Computed values

| formula | symmetry | case | measured | theory | remark | result |
|---|---|---|---|---|---|---|
| Ru2IrCuAl2 | F222, orthorhombic | - | - | r2SCAN+SOC | - | density of states within about 0.2 eV of the Fermi energy 0.806 states/eV per atom |
| InSbNAs | R3m | - | - | DFT-LDA | - | density of states within about 0.2 eV of the Fermi energy 0.333 states/eV per atom |
| LiPtGa | P63/mmc | - | - | optB88-vdW | - | density of states within about 0.2 eV of the Fermi energy 0.320 states/eV per atom |
| MgRuAs | P-62m, hexagonal | - | - | DFT-LDA | - | density of states within about 0.2 eV of the Fermi energy 0.417 states/eV per atom |
| AuRh3 | P-6m2, hexagonal | cell parameters taken from IrRh3 | - | HSE | - | density of states within about 0.2 eV of the Fermi energy 1.185 states/eV per atom; mean Fermi speed 3.970 10⁵ m/s |
| SrAg5 | F-43m, cubic | under 1 GPa | - | r2SCAN+D3(BJ)+SOC | doubtful | density of states within about 0.2 eV of the Fermi energy 0.483 states/eV per atom |
| YGaO2Te | P4mm, tetragonal | - | - | TM | - | density of states within about 0.2 eV of the Fermi energy 0.117 states/eV per atom |
| A15 Ta3Sn | - | - | - | DFT-LDA | - | density of states within about 0.2 eV of the Fermi energy 1.240 states/eV per atom |
| Sr2CuO4 | I4/mmm, tetragonal | under 8 GPa | - | GGA-PBEsol | - | density of states within about 0.2 eV of the Fermi energy 0.452 states/eV per atom |
| Sr2Pd2Ag | Immm | +2.25% shear strain between [010] and [100] | - | HSE03 | - | density of states within about 0.2 eV of the Fermi energy 0.287 states/eV per atom; total energy per atom referenced to zero strain 1.303 meV per atom; shearing stress (τ) 0.743 GPa |
| MgPtPd2 | P4/mmm, tetragonal | (001) plane strained biaxially by +2% | - | HSE12s | - | density of states within about 0.2 eV of the Fermi energy 0.548 states/eV per atom; mean Fermi speed 5.756 10⁵ m/s; total energy per atom referenced to zero strain 3.017 meV per atom; ⟨σ∥⟩ (tension positive) 1.595 GPa |
| Nb6IrAl | Pm-3 | - | - | HSE12 | - | density of states within about 0.2 eV of the Fermi energy 0.603 states/eV per atom |
| D022-Mn3Ga | - | uniaxial strain ε = -1% along [001] | unstrained Mn3Ga (I4/mmm): ordered moment 3 μB (powder, for Mn, neutron diffraction) | r2SCAN+rVV10 | - | density of states within about 0.2 eV of the Fermi energy 0.519 states/eV per atom; mean Fermi speed 3.377 10⁵ m/s; spin polarization near the Fermi level -68.16 %; maximum spin magnetic moment on a single atom 3.697 Bohr magnetons; total energy per atom referenced to zero strain 0.547 meV per atom; uniaxial normal stress (compression negative) -1.260 GPa |
| Ni2Al | Cmc2_1, orthorhombic | - | - | r2SCAN+rVV10 | - | density of states within about 0.2 eV of the Fermi energy 0.716 states/eV per atom |
| TiCuZn | P4mm, tetragonal | cell parameters taken from TiRhZn | - | r2SCAN+rVV10 | - | density of states within about 0.2 eV of the Fermi energy 0.636 states/eV per atom; spin polarization near the Fermi level 20.94 %; maximum spin magnetic moment on a single atom 0.753 Bohr magnetons |
| TiW2 | I4/mmm, tetragonal | - | - | r²SCAN | - | density of states within about 0.2 eV of the Fermi energy 0.953 states/eV per atom; mean Fermi speed 4.295 10⁵ m/s; polarization-averaged intraband plasma energy 6.115 eV; unscreened plasma energy in the basal plane 6.816 eV; Drude plasma frequency for light polarized along c 4.392 eV; orientation-averaged ρλ product 6.996 10⁻¹⁶ Ω m² |
| TiPd2 | I4/mmm, tetragonal | uniaxial strain ε = +1% along [100] | - | WC+SOC | - | density of states within about 0.2 eV of the Fermi energy 0.680 states/eV per atom; mean Fermi speed 3.205 10⁵ m/s |
| ordered Ta0.5Nb0.5MoC | P3m1, trigonal | - | - | LDA+SOC | - | density of states within about 0.2 eV of the Fermi energy 0.369 states/eV per atom |
| TiTa3 | P4/mmm | - | - | WC | - | density of states within about 0.2 eV of the Fermi energy 1.617 states/eV per atom; mean Fermi speed 4.135 10⁵ m/s |
| AgCu2Sn | Ama2, orthorhombic | - | - | DFT-LDA | - | density of states within about 0.2 eV of the Fermi energy 0.265 states/eV per atom |
| CaLa2Hg3 | P4/mmm, tetragonal | - | - | HSE | - | density of states within about 0.2 eV of the Fermi energy 0.722 states/eV per atom |
| ZrNbV4 | F-43m, cubic | +1% uniaxial deformation along [111], cell otherwise fixed | - | HSE | - | density of states within about 0.2 eV of the Fermi energy 1.459 states/eV per atom; total energy per atom referenced to zero strain 0.662 meV per atom; uniaxial normal stress (compression negative) 1.240 GPa |
| CaYRu2Si2 | P4mm, tetragonal | - | - | BEEF-vdW | - | density of states within about 0.2 eV of the Fermi energy 0.593 states/eV per atom |
| AgCu3 | Pmmm, orthorhombic | - | - | PBEsol+SOC | - | density of states within about 0.2 eV of the Fermi energy 0.308 states/eV per atom |
| WCu3Al4 | Cmmm | - | - | HSE | - | density of states within about 0.2 eV of the Fermi energy 0.267 states/eV per atom |
| HfNb | Fd-3m, cubic | - | - | rev-vdW-DF2 | - | density of states within about 0.2 eV of the Fermi energy 1.640 states/eV per atom; mean Fermi speed 4.212 10⁵ m/s |
| alpha-iron disilicide | - | uniaxial strain ε = -1% along [001] | - | r²SCAN | - | density of states within about 0.2 eV of the Fermi energy 0.379 states/eV per atom; mean Fermi speed 2.594 10⁵ m/s; total energy per atom referenced to zero strain 1.744 meV per atom; uniaxial normal stress (compression negative) -4.619 GPa |
| MnFe2 | Cmcm, orthorhombic | (100) plane strained biaxially by +2.4% | - | mBEEF | - | density of states within about 0.2 eV of the Fermi energy 1.240 states/eV per atom |
| Ba4Zn | I4/m, tetragonal | - | - | GGA-PBEsol | - | density of states within about 0.2 eV of the Fermi energy 1.240 states/eV per atom |
| CrCu3As2 | P-4m2, tetragonal | - | - | MS-B86bl | - | density of states within about 0.2 eV of the Fermi energy 0.440 states/eV per atom; spin polarization near the Fermi level 52.78 %; maximum spin magnetic moment on a single atom 2.355 Bohr magnetons |
| Ta2W3Ge | R-3m, rhombohedral | - | - | r2SCAN+SOC | - | density of states within about 0.2 eV of the Fermi energy 0.158 states/eV per atom |
| MnP-type PtGe | Pnma | -1.5% biaxial strain in the (100) plane | - | HSE12s+SOC | - | density of states within about 0.2 eV of the Fermi energy 0.202 states/eV per atom; total energy per atom referenced to zero strain 5.790 meV per atom; ⟨σ∥⟩ (tension positive) -3.681 GPa |